{"compound": "h-MgO", "space_group": "P63/mmc", "method": "RPBE", "V/N [Å3/atom]": 12.0, "measured": "MgO (Fm-3m): volume = 9.34 Å³/atom (296 K, diffraction)"}
{"compound": "LiInO", "space_group": "P4_222", "method": "DFT-PBE", "V/N [Å3/atom]": 17.3}
{"compound": "Mo3WSi8", "space_group": "C2/m", "system": "(001) plane strained biaxially by +1.6%", "method": "DFT-PBEsol", "V/N [Å3/atom]": 13.6}
{"compound": "SnSi3O8", "space_group": "C2", "system": "under an applied pressure of 9 GPa", "method": "DFT-PBEsol", "V/N [Å3/atom]": 11.3}
{"compound": "CuLiO4", "space_group": "Amm2", "method": "DFT-PBEsol", "V/N [Å3/atom]": 9.2}
{"compound": "Cs4HFBr2", "space_group": "Cmmm", "method": "DFT-PBE", "V/N [Å3/atom]": 38.2}
{"compound": "AuTh", "space_group": "Cmcm", "system": "(001) plane strained biaxially by +3%", "method": "DFT-r2SCAN", "V/N [Å3/atom]": 26.6}
{"compound": "Ni9TbSi2", "space_group": "I4_1/amd", "method": "DFT-PBE", "V/N [Å3/atom]": 12.2}
{"compound": "Ga3InSe4", "space_group": "P3m1", "method": "DFT (LDA)", "V/N [Å3/atom]": 24.7}
{"compound": "cubic Ba2BiTaO6", "space_group": "Fm-3m", "method": "PET-OMAD-S (machine-learned potential)", "V/N [Å3/atom]": 15.8}
{"compound": "InGaPSb", "space_group": "Pmm2", "system": "(001) plane strained biaxially by -2%", "method": "DFT-PBE", "V/N [Å3/atom]": 27.5}
{"compound": "CoRuB2", "space_group": "P2_1/m", "method": "DFT-PBEsol", "V/N [Å3/atom]": 8.6}
{"compound": "YAlN2", "space_group": "P3m1", "method": "DFT (LDA)", "V/N [Å3/atom]": 13.8}
{"compound": "B2 TlCl", "method": "PET-MAD-S 1.6 (machine-learned potential)", "V/N [Å3/atom]": 28.3, "measured": "volume = 29.68 Å³/atom (diffraction)"}
{"compound": "Pb2MgS2Se", "space_group": "Imm2", "system": "(100) plane strained biaxially by +0.5%", "method": "MACE-MPA-0 (machine-learned potential)", "V/N [Å3/atom]": 25.4}
{"compound": "In2RhLi", "space_group": "Fm-3m", "method": "DFT-PBE", "V/N [Å3/atom]": 17.4}